Cu2O (R-3m) by PET-OMAD-S (machine-learned potential) -> atomic volume 21.3 Å³/atom [measured: Cu2O (Pn-3m): volume 12.96 Å³/atom (diffraction)]
Cu2AgGe (Pm, no. 6) by r²SCAN -> atomic volume 14.2 Å³/atom
Ni3CoSi8 (Pmmm, no. 47), -2% (001) biaxial strain by PET-MAD-S 1.6 (machine-learned potential) -> atomic volume 12.4 Å³/atom
VTa6C7 (Immm, no. 71) by r²SCAN -> atomic volume 10.9 Å³/atom
AlIr3 (Pm-3m, no. 221) by AM05 -> atomic volume 13.9 Å³/atom
GaCuI4 (P2/m, no. 10), external pressure of 1.5 GPa by PBE+D3(BJ) -> atomic volume 28.7 Å³/atom [measured: GaCuI4 (I-4) at ambient pressure: volume 35.91 Å³/atom (diffraction)]
Hf2TiO6 (Immm) by rSCAN -> atomic volume 10.1 Å³/atom
Zr2SrBaO6 (P4/mmm, no. 123) by rigid-ion Morse (force field) -> atomic volume 14.6 Å³/atom